| Compound | Symmetry | Case | Method | Remark | Result | measured |
|---|---|---|---|---|---|---|
| Re | P63/mmc | (0001) surface, 11.2 Å film | DFT (PBE) | - | work function Φ 5.07 eV | Re (hcp, P63/mmc): work function = 5.5 eV ((0001) face, highest reported value) |
| reidite (ZrSiO4) | I41/a | - | HSE06@PBE | - | theoretical largest energy gap near the Fermi level 6.434 eV; theoretical energy gap between occupied and unoccupied states 6.434 eV | ZrSiO4 (I41/amd): band gap = 7.1 eV (estimate from synchrotron-excited luminescence spectra) |
| rhombohedral tetratin triphosphide(10-11) surface | R-3m, rhombohedral | 6.9 Å slab | PET-OMat-S (machine-learned potential) | - | γ<sub>surf</sub> 0.48 J m-2 | - |
| Ga3AlAs4 | Cm | (010) surface, 4.1 Å film | MACE-MPA-0 (machine-learned potential) | - | γ<sub>surf</sub> 0.56 J m-2 | - |
| NiAl2 | Immm | (001) surface, 8.0 Å film | DFT-LDA | - | density of states N(E) averaged over approximately E<sub>F</sub> ± 0.2 eV 0.569 states/eV per atom | - |
| trigonal ordered Cd<sub>0.5</sub>Zn<sub>0.5</sub>Te | P3m1, trigonal | Sb-for-Cd substitution (site 3 of 3), site fraction 1/12 | PBE+D3 | doubtful: it includes the strain energy of another functional's geometry | substitutional energy 2.27 eV | - |
| MoReS2Te2 | Imm2 | (110) surface, 5.1 Å film | r2SCAN meta-GGA | - | work function Φ 4.69 eV | - |
| body-centered cubic tantalum metal | - | - | PBE+SOC | - | theoretical bandgap energy 0.00 eV | band gap = 0 eV (a metal, no gap) |
| cubic manganese diselenide(001) surface | Pa-3, cubic | 5.8 Å slab | DFT (PBEsol) | not the ground state; doubtful | density of states N(E) averaged over approximately E<sub>F</sub> ± 0.2 eV 0.262 states/eV per atom; near-E<sub>F</sub> spin polarization -69.43 % | - |
| NiSi | Pmmn | (001) surface, 14.0 Å film | DFT (PBE) | doubtful: it includes the strain energy of another functional's geometry | γ<sub>surf</sub> 1.83 J m-2 | - |
| α-cristobalite germanium oxide(001) surface | - | 9.1 Å slab | HSE06 hybrid DFT | - | theoretical minimum vertical band gap 3.752 eV | bulk GeO2 (rutile, P42/mnm): band gap = 4.68 eV (10 K, optical absorption) |
| germanium(110) surface | - | d<sub>slab</sub> = 14.3 Å, hydrogen termination | DFT (PBE) | - | theoretical bandgap energy 0.41 eV | - |
| monoclinic Co<sub>4</sub>Ir(001) surface | C2/m, monoclinic | 5.4 Å slab | DFT (PBE) | - | avg. NN distance r<sub>NN</sub> 2.463 Å; vertical distance between the film's topmost and bottommost nuclei 4.194 Å; minimum atomic pair distance r<sub>min</sub> 2.452 Å | - |
| MnP-type ruthenium monophosphide(100) surface | - | 8.2 Å slab | DFT (PBEsol) | - | work function Φ 4.99 eV | - |
| Au4Al | R-3m | (10-11) surface, 7.7 Å film | PET-OMat-S (machine-learned potential) | - | γ<sub>surf</sub> 0.77 J m-2 | - |
| TaSSe | P21/m | - | PBE+D3(BJ) | - | unit-cell edge length a 5.851 Å; lattice constant b 3.388 Å; length of lattice vector c 6.513 Å; mass density 7.911 g/cm^3; avg. NN distance r<sub>NN</sub> 2.504 Å; β (conventional cell) 108.3 deg | - |
| tetragonal PdIrGe(100) surface | P4/nmm, tetragonal | 9.6 Å slab | RPBE | - | work function Φ 4.60 eV | - |
| trigonal Cd<sub>3</sub>MgSe<sub>2</sub>Te<sub>2</sub> | P3m1, trigonal | - | DFT (PBE) | - | electron effective mass 0.08 m_e | - |
| tetragonal InScYN<sub>3</sub>(110) surface | I4mm, tetragonal | 4.7 Å slab | DFT (PBE) | - | theoretical bandgap energy 0.52 eV | - |
| tetragonal ordered Na<sub>2</sub>S<sub>0.5</sub>Se<sub>0.5</sub> | P4/mmm, tetragonal | - | HSE06@PBE | - | theoretical bandgap energy 3.16 eV | - |
| rhombohedral CdPbSSe(11-20) surface | R3m, rhombohedral | 6.3 Å slab | BLYP | - | ionization energy 5.05 eV | - |
| cubic InSb<sub>7</sub> | Im-3m, cubic | - | r2SCAN meta-GGA | - | theoretical bandgap energy 0.00 eV | - |
| tetragonal SnPb<sub>4</sub>Se<sub>5</sub> | I4/mmm, tetragonal | - | DFT (PBEsol) | - | bulk modulus K 54 GPa | - |
| cubic boron arsenide(110) surface | F-43m, cubic | 15.3 Å slab | DFT-LDA | - | ionization energy 5.26 eV | - |